First-principles data

r²SCAN predicts that NaTbO2 (I4_1/amd) has a density-of-states mass of the electrons of 0.45 mₑ, a density-of-states mass of the holes of 8.58 mₑ, an electrons' least distance to the next band, among the states near their edge of 0.02 eV, an electron mass in the lightest direction of 0.40 mₑ, an electron mass in the heaviest direction of 0.46 mₑ and a distance from the electrons' edge to the other spin's of 0.00 eV.

r²SCAN+rVV10 gives Ag2CdSnSe2S2 (Pc) a density of 5.38 g/cm³, an energy above competing phases of 13 meV/atom and a cohesive energy of 3.25 eV/atom.

r²SCAN predicts that PdGe32Si31 (P-43m) has an energy of formation of 0.03 eV per atom.

r²SCAN predicts that Pd3Pb (Pm-3m) has an energy of formation of -0.32 eV per atom. When it is measured, the formation enthalpy is -118.4 kJ/mol (high-temperature direct synthesis calorimetry).